Computed values

In experiments on BN (cubic, F-43m), the electron affinity is -0.3 eV.
Task: estimate the PBEsol result for a free-standing 2D crystal of BN (#187) (number of layers: 1).
Answer: CBM depth below vacuum 1.28 eV

Q: What does PBEsol give for the (11-20) surface of SiGe (P3m1) (7.8 Å film, hydrogen-capped)?
A: The CBM depth below vacuum is 3.43 eV.

Q: What does PBEsol give for the (010) ordered GeS₀.₅Te₀.₅ surface (#8) (4.0 Å thick layer)?
A: The CBM depth below vacuum is 4.01 eV.

Q: What does PBE+D3 give for a free-standing 2D crystal of ordered InSe₀.₅S₀.₅ (#156) (2 monolayers) (remark: doubtful)?
A: The CBM depth below vacuum is 4.70 eV.

Q: What does PBEsol give for the (010) Sc₂GeHfO₇ surface (#8) (4.4 Å thick layer)?
A: The CBM depth below vacuum is 2.43 eV.

Task: estimate the HSE06@PBE result for the (100) ordered Al₀.₅Ga₀.₅As surface (#115) (14.3 Å thick layer).
Answer: CBM depth below vacuum 3.98 eV

In the lab, TiO2 (rutile, P42/mnm) shows an electron affinity of 3.9 eV (approximate).
Task: estimate the PBE+U result for a (001) slab of rutile (TiO₂) (8.8 Å thick layer).
Answer: CBM depth below vacuum 3.42 eV

Task: estimate the r2SCAN result for the (010) Pb₃Cd₂Se₅ surface (#12) (6.0 Å thick layer).
Answer: CBM depth below vacuum 3.38 eV

Task: estimate the PBEsol result for the (110) chalcopyrite AgInTe₂ surface (7.0 Å thick layer).
Answer: CBM depth below vacuum 4.23 eV

Q: What does PBE give for the (100) surface of CaSc2CO2 (I4/mmm) (3.9 Å film)?
A: The CBM depth below vacuum is 1.86 eV.

Q: What does PBE give for the (010) surface of Li2GaAlO4 (C2/m) (5.8 Å film)?
A: The CBM depth below vacuum is 3.17 eV.

Experiment gives CuInSe2 (chalcopyrite, I-42d) an electron affinity of 4.58 eV (300 K).
Q: What does PBEsol give for the (110) surface of chalcopyrite CuInSe2 (I-42d) (6.1 Å film)?
A: The CBM depth below vacuum is 4.53 eV.

Experiment gives AgCl (Fm-3m) an electron affinity of 3 eV.
Task: estimate the LDA result for the (001) surface of rock-salt AgCl (Fm-3m) (8.4 Å film).
Answer: CBM depth below vacuum 5.14 eV

In the lab, MoS2 (P63/mmc) shows an electron affinity of 4 eV.
Task: estimate the SCAN result for a free-standing 2D crystal of 3R-MoS₂ (#160) (number of layers: 1).
Answer: CBM depth below vacuum 4.31 eV

Experiment gives SnSe (orthorhombic (GeS-type, Pnma)) an electron affinity of 4.03 eV ((100) face, photoemission plus optical absorption).
Task: estimate the PBEsol result for the (110) rocksalt SnSe surface (4.2 Å thick layer).
Answer: CBM depth below vacuum 3.66 eV

Q: What does PBEsol give for the (11-20) InYAl₂N₄ surface (#156) (8.5 Å thick layer)?
A: The CBM depth below vacuum is 3.14 eV.